Computed values

Crystal & Symmetry & Case & Theory & Remark & Result & observed \\
\hline
CaCdMg$_{10}$ & P6/mmm & - & PET-OMAD-S (machine-learned potential) & - & Voigt–Reuss–Hill shear modulus 15.73 GPa; Young's modulus (Voigt–Reuss–Hill average) 40.26 GPa; elastic tensor component C$_{11}$ 52.43 GPa; elastic tensor component C$_{12}$ 23.17 GPa; elastic tensor component C$_{13}$ 14.31 GPa; elastic tensor component C$_{33}$ 65.56 GPa & - \\
CHf$_2$N & P4/mmm & (100) in-plane biaxial strain of +3% & DFT-PBE & doubtful & energy difference ΔE with respect to the unstrained lattice 35.96 meV/atom & - \\
CoCu & P6$_3$/mmc & under biaxial strain of +1.5% in the (0001) plane, other dimensions fixed & DFT-PBEsol & - & density of states within about 0.2 eV of the Fermi energy 0.982 states/eV per atom; mean Fermi speed 3.196 10⁵ m/s; spin polarization near the Fermi level -64.72 %; highest spin magnetic moment among all atomic sites 1.580 Bohr magnetons; energy difference ΔE with respect to the unstrained lattice 6.656 meV/atom; average in-plane stress (tensile positive) 7.180 GPa & - \\
ordered GaP$_{0.4}$As$_{0.6}$ & R3m & +0.75% strain applied along the [11$\bar{2}$0] axis & DFT-PBEsol & - & harmonic mean of the directional hole effective masses 0.124 m₀; energy difference ΔE with respect to the unstrained lattice 0.408 meV/atom; applied uniaxial stress (σ > 0 for tension) 0.900 GPa & - \\
NiPt & R$\bar{3}$m & +2.4% strain applied along the [0001] axis & DFT-PBE & - & density of states within about 0.2 eV of the Fermi energy 1.463 states/eV per atom; mean Fermi speed 3.404 10⁵ m/s; spin polarization near the Fermi level -70.33 %; highest spin magnetic moment among all atomic sites 0.834 Bohr magnetons & unstrained Ni0.5Pt0.5 (alloy, Fm-3m): ordered moment 0.28 μB (for Ni, magnetic diffuse neutron scattering) \\
PbTiO2S & Pmm2 & - & LAK & doubtful: it relaxed to a cell whose proportions differ from the given one's by over 8% & average volume per atom 17.7 Å³/atom & - \\
MoS$_6$Sn$_2$ & C2/m & -1% strain applied along the [100] axis & optB88-vdW & - & density of states within about 0.2 eV of the Fermi energy 0.458 states/eV per atom; spin polarization near the Fermi level 41.64 %; highest spin magnetic moment among all atomic sites 0.524 Bohr magnetons & - \\
Pb$_3$Se$_7$Zr$_2$ & I4/mmm & - & DFT-PBE & doubtful: it includes the strain energy of another functional's geometry & heat of formation -0.69 eV/atom & - \\
Nb$_5$Ti$_2$ & C2/m & (001) in-plane biaxial strain of +1% & DFT-PBE & - & average volume per atom 18.0 Å³/atom & - \\
AlGa$_3$P$_2$Sb$_2$ & Amm2 & - & PET-MAD-S 1.6 (machine-learned potential) & - & average volume per atom 24.4 Å³/atom & - \\
Ir$_3$O$_8$W & R$\bar{3}$ & - & LAK & - & calculated band-gap energy 0.00 eV & - \\
ordered Si$_{0.5}$Ge$_{0.5}$ & R$\bar{3}$m & (11$\bar{2}$0) in-plane biaxial strain of -1.5% & DFT-PBEsol & - & energy difference ΔE with respect to the unstrained lattice 5.767 meV/atom; average in-plane stress (tensile positive) -2.856 GPa & - \\
Sb4Se3S3 & Pmn21 & -2.4% biaxial strain in the (010) plane, other dimensions held & PBE+D3(BJ) & - & harmonic mean of the directional hole effective masses 1.149 m₀; energy difference ΔE with respect to the unstrained lattice 10.16 meV/atom; average in-plane stress (tensile positive) -2.834 GPa & - \\
Ga$_2$Zr & Fddd & in the ZrSn$_2$ lattice & DFT-PBE & - & mean nearest-neighbor separation 2.958 Å; mean bond length between the Ga site and its 10 nearest neighbours 3.173 Å & - \\
fcc Fe & Fm$\bar{3}$m & - & DFT (r2SCAN) & not the ground state; doubtful & average volume per atom 12.2 Å³/atom & volume 11.58 Å³/atom (diffraction) \\
Ag$_2$Cl$_6$LiSc & Fm$\bar{3}$m & at 4.5 gigapascals & hybrid DFT (HSE06) & - & calculated band-gap energy 3.06 eV & - \\
GaInNSb & Pmn2$_1$ & - & SevenNet-0 (machine-learned potential) & - & heat of formation -0.04 eV/atom & - \\
FePd & P$\bar{6}$m2 & - & EAM (force field) & - & average volume per atom 13.3 Å³/atom & - \\
HfO$_2$Sr & R3m & - & DFT (r2SCAN) & - & theoretical density 6.671 g cm⁻³; cell parameter a 3.612 Å & - \\
rutile HfO$_2$ & P4$_2$/mnm & - & SevenNet-l3i5 (machine-learned potential) & - & average volume per atom 12.7 Å³/atom & HfO2 (P21/c): volume 11.53 Å³/atom (diffraction) \\
NbO$_8$TiV$_2$ & Immm & - & DFT (LDA) & - & calculated band-gap energy 0.00 eV & - \\
B$_2$CrMo & I$\bar{4}$m2 & - & DFT-PBEsol & - & theoretical density 7.640 g cm⁻³; mean nearest-neighbor separation 2.017 Å; cell parameter a 3.010 Å; length of lattice vector c 16.27 Å; mean bond length between the Cr site and its 7 nearest neighbours 2.194 Å & - \\
O$_4$ScTa & P$\bar{4}$m2 & - & SevenNet-l3i5 (machine-learned potential) & - & average volume per atom 10.8 Å³/atom & - \\
ordered Mg$_{0.5}$Zn$_{0.5}$O & P$\bar{4}$m2 & - & DFT-PBE & - & cell parameter a 3.283 Å; length of lattice vector c 4.549 Å; theoretical density 4.121 g cm⁻³; mean nearest-neighbor separation 1.992 Å & - \\